Simulation summary

DFT (PBEsol) predicts that Co$_8$Nb$_3$Ta$_5$ (Cm) has a formation enthalpy of -0.2 eV per atom.
In experiments on SrTe (Fm-3m), the electron affinity is 2.4 eV (temperature dependence of conductivity and thermionic emission). HSE06 hybrid DFT gives the (10$\bar{1}$0) surface plane of SrTe (P6$_3$/mmc) (8.0 Å film) an electron affinity of 2.8 eV.
HSE06 hybrid DFT predicts that the (100) surface plane of PtRuScSn (I$\bar{4}$m2) (4.3 Å film) has a vacuum work function of 3.6 eV.
PET-OMat-S (machine-learned potential) gives a neutral vacant Au site (Va$_{\mathrm{Au}}$) in AuSr$_2$Zn$_3$ (Fmmm) (36-atom cell, from the pure elements) an E$_{form}$ of 1.8 eV.
PET-OMat-S (machine-learned potential) gives AgIr$_2$Mg$_3$ (P4/mmm) (remark: without LO-TO splitting) a top zone-centre optical mode of 347 cm-1.
HSE06 hybrid DFT gives a neutral Nb antisite on the Ta site (Nb$_{\mathrm{Ta}}$) (site 4 of 4) in Nb$_5$Ta$_8$ (P$\bar{1}$) (26-atom cell, Ta-rich) (remark: doubtful: it includes the strain energy of another functional's geometry) an E$_{form}$ of 0.0 eV.
r2SCAN meta-GGA gives Ni on the Rh site (Ni$_{\mathrm{Rh}}$) (13-fold site) in Mg$_5$PRh$_6$ (C2/m) (1 in 12) a ΔE$_{sub}$ of 0.6 eV.
HSEsol gives the (110) surface plane of AuBaScTe$_3$ (Cmcm) (12.5 Å film) (remark: doubtful: the cells may differ in a second way, such as a distortion that only some of them made, so their differences needn't come from the stated change) an E$_{vac}$ − E$_{VBM}$ of 5.2 eV.
HSE06 hybrid DFT predicts that a neutral Zr antisite on the Hf site (Zr$_{\mathrm{Hf}}$) (site 1 of 2) in Hf$_2$N$_5$TiZr$_2$ (I4mm) (50-atom cell, from the pure elements) (remark: doubtful: it includes the strain energy of another functional's geometry) has an E$_{form}$ of -0.2 eV.
HSE06 hybrid DFT predicts that ZrPd2P2 (P-3m1) has a density of states within about 0.4 eV of the Fermi energy of 0.480 states/eV per atom.
AM05 predicts that a neutral vacant vanadium site (Va$_{\mathrm{V}}$) in Si$_4$TiV (C2/m) (36-atom cell, from the pure elements) (remark: doubtful: it includes the strain energy of another functional's geometry) has an E$_{form}$ of 1.7 eV.
HSE06 hybrid DFT predicts that the (100) surface of Cu2InGaSe2Te2 (C2) (14.7 Å film) has a surface energy per unit area of 0.6 J/m^2.
r2SCAN meta-GGA predicts that a neutral Nb vacancy in Ba2TlNbO6 (R-3) (40-atom cell) has a theoretical widest band gap in the vicinity of the Fermi level of 2.161 eV and a theoretical HOMO-LUMO energy gap ΔE$_{HL}$ of 0.000 eV.
r2SCAN meta-GGA gives a neutral Rh vacancy (5-fold site) in MgRh6Si4 (P-6m2) (33-atom cell) a mean radial displacement of the defect's first coordination shell (positive outward) of -0.013 Å and a maximum host-atom displacement of 0.106 Å.
r²SCAN+D3(BJ) predicts that a 2D sheet of Hf$_2$S$_8$SnTi (C2/m) (1 layer) has a mean nearest-neighbour (NN) spacing of 2.486 Å, a z$_{max}$ − z$_{min}$ of the atomic positions of 3.168 Å, a lattice parameter a of 3.590 Å and a unit-cell parameter b of 12.47 Å.
DFT (PBEsol) predicts that the (100) surface plane of AgAlO$_2$ (Pna2$_1$) (10.7 Å film) has an E$_{vac}$ − E$_{VBM}$ of 5.4 eV.
MACE-MPA-0 (machine-learned potential) predicts that the (100) surface plane of Ir$_2$La$_2$Ni (Immm) (6.4 Å film) has a surface energy per unit area of 1.2 J/m^2.
DFT (PBEsol) gives Pt$_5$Sc (P6/mmm) a cell volume per atom of 17 Å3/atom.
r²SCAN+D3(BJ)-ATM gives a neutral C antisite on the B site (C$_{\mathrm{B}}$) in BC$_4$N$_4$Rb (I4$_1$/a) (40-atom cell) a total magnetic moment per cell of 1 μ_B and a largest on-site spin moment of 0.046 μ_B.
SevenNet-0 (machine-learned potential) gives P substituting for C (next to 6 Zr) in YZr3C2S2 (P3m1) (1 in 8) a ΔE$_{sub}$ of -0.6 eV.
r²SCAN+D3(BJ) gives RbLiBr2 (Immm) (remark: doubtful) an orientationally averaged effective hole mass (harmonic average) of 1.152 m0.
DFT (PBEsol) predicts that GaPdY$_2$ (Fm$\bar{3}$m) has a lowest zone-center optical phonon frequency (negative if imaginary) of 41.90 cm-1.
HSE06 hybrid DFT predicts that a (001)-oriented film of CeClTe (about 8 Å thick, with O for the outermost Te) (remark: doubtful) has an electron affinity of 2.5 eV.
DFT (PBEsol) predicts that Ga on the Au site (Ga$_{\mathrm{Au}}$) in AuCo$_4$Sc (F$\bar{4}$3m) (1 in 4) (remark: doubtful) has a total magnetic moment per cell of 20.34 μ_B.
DFT (PBEsol) gives the (010) surface of UAg2Tl2Se4 (C2/m) (8.3 Å film) a magnetic moment per atom of 0.2 μB per atom.
DFT (PBEsol) predicts that Cu$_2$MnPt (P4/mmm) has a lattice parameter a of 3.732 Å and a cell length c of 3.694 Å.
DFT (PBEsol) gives AlGaP2S6Se2 (P1) a cell volume per atom of 23 Å3/atom.
HSE06 hybrid DFT predicts that Hg$_2$Se$_3$Zn (P3m1) has a theoretical widest band gap in the vicinity of the Fermi level of 0.375 eV and a theoretical HOMO-LUMO energy gap ΔE$_{HL}$ of 0.375 eV.
DFT (PBEsol) predicts that AlCu$_4$Ni$_2$ (R3m) has a density of states within about 0.2 eV of the Fermi energy of 0.630 states/eV per atom and a largest on-site spin moment of 0.225 μ_B.
DFT (PBEsol) predicts that the (010) surface plane of AlO$_3$Sc (P2$_1$/m) (6.5 Å film) has a theoretical E$_{gap}$ of 3.7 eV.
HISS gives the (100) surface of Sr3PdP4 (Immm) (11.5 Å film) (remark: doubtful: it includes the strain energy of another functional's geometry) a surface energy per unit area of 1.1 J/m^2.
r2SCAN meta-GGA predicts that a 2D sheet of HfSe$_8$TiV$_2$ (C2/m) (1 layer) (remark: doubtful: it includes the strain energy of another functional's geometry) has a formation enthalpy of -1.1 eV per atom.